Computed values

1. monoclinic Cd$_5$HgSTe$_5$ (Cm): GGA-PBE (remark: doubtful: the gap is so narrow that the bands may be inverted) mean electron mass 0.03 m_e
2. cubic Mn$_3$InC (Pm-3m), FM state: AM05 density of states within about 0.4 eV of the Fermi level 0.970 states/eV per atom, spin polarisation near the Fermi level -28.89 %, largest spin moment on one atom 1.490 μB
3. cubic barium metatitanate (Pm-3m): GLLB-SC mean electron mass 0.76 m_e; vs experiment: BaTiO3 (P4mm): electron mass 6.5 m_e
4. monoclinic MgZn$_2$O$_3$ (C2), C2 ordered phase, 50% dissimilar pairs: MACE-MPA-0 (machine-learned potential) volume 12.3 Å³/atom
5. orthorhombic VWSi$_4$ (F222): MACE-MPA-0 (machine-learned potential) shear modulus (Hill average) 163.1 GPa, Young's modulus (Hill average) 400.6 GPa
6. monoclinic Au$_2$Ni$_3$Sn$_2$ (Cm), -2.4% [010] uniaxial strain, lateral dimensions fixed: r²SCAN theoretical band gap 0.00 eV
7. orthorhombic diniobium pentoxide (Cmmm), uniaxially strained by +2% along [001]: PET-OMAD-S (machine-learned potential) energy relative to the unstrained cell 10.19 meV/atom, uniaxial stress, positive in tension 11.54 GPa
8. InVC2 (P3m1): GGA-PBE lattice constant a 3.507 Å, lattice constant c 10.54 Å, density 5.614 g/cm³, mean distance to the nearest neighbour 1.997 Å, shortest distance from C to its first shell of neighbours 1.830 Å, longest distance from C to its first shell of neighbours 2.218 Å
9. orthorhombic nickel monosilicide (Pmmn), uniaxially strained by -1.5% along [100]: DFT-LDA density of states within about 0.2 eV of the Fermi level 0.260 states/eV per atom, mean Fermi velocity 5.929 10⁵ m/s, energy relative to the unstrained cell 0.878 meV/atom, uniaxial stress, positive in tension -1.435 GPa
10. monoclinic ZrTi$_3$Ge$_4$Si$_4$ (C2), uniaxially strained by +0.5% along [001]: GGA-PBEsol volume 15.3 Å³/atom
11. triclinic CHfSiO$_6$ (P1), +2% isotropic strain within the (100) plane: PET-OMat-S+D3(BJ) (machine-learned potential) volume 12.3 Å³/atom
12. VTa (P-3m1): GGA-PBEsol volume 15.8 Å³/atom
13. monoclinic SiGe (Cm), +2.4% isotropic strain within the (001) plane: GGA-PBEsol mean in-plane stress, positive in tension 3.727 GPa
14. rhombohedral YGaN$_2$ (R-3m): GGA-PBEsol bulk modulus 186 GPa
15. tetragonal Ba$_2$CdTeS$_6$ (I4/m), pressure: 3 GPa: GGA-PBEsol volume 24.3 Å³/atom
16. V4Co2C (Fd-3m): GGA-PBE volume 11.5 Å³/atom
17. orthorhombic Sr$_2$ZrSnO$_6$ (Amm2): rigid-ion Morse (force field) (remark: doubtful) volume 14.0 Å³/atom
18. tetragonal ZnCdAl (P4mm), uniaxially strained by -2% along [110]: GGA-PBEsol mean transverse strain 0.488 %
19. hexagonal InAlO$_3$ (P6$_3$/mmc), pressure: 1.5 GPa: GGA-PBEsol lowest optical phonon at the zone centre (negative if imaginary) 91.48 cm⁻¹, mean electronic relative permittivity 3.935, long-wavelength refractive index (mean over directions) 1.984, birefringence (extraordinary less ordinary index) -0.053
20. orthorhombic ZnBi (Pbca): DFT-LDA volume 25.5 Å³/atom; vs experiment: ZnBi (P63mc): volume 33.44 Å³/atom (diffraction)
21. orthorhombic Hf$_2$ZrTiO$_8$ (Cmmm), -2.4% isotropic strain within the (010) plane: GGA-PBEsol lattice constant a 6.575 Å, lattice constant b 6.809 Å, lattice constant c 6.152 Å, density 7.525 g/cm³, mean distance to the nearest neighbour 1.987 Å, shortest distance from Zr to its first shell of neighbours 2.058 Å
22. monoclinic CoNi$_3$B$_2$ (C2), -3.6% isotropic strain within the (100) plane: GGA-PBE volume 8.5 Å³/atom
23. tetragonal vanadium(V) sulfide (I4/mmm), pressure: 1.5 GPa: GGA-PBE volume 28.4 Å³/atom
24. tetragonal GeSn$_4$S$_5$ (I4/mmm): SevenNet-l3i5 (machine-learned potential) energy of formation -0.36 eV/atom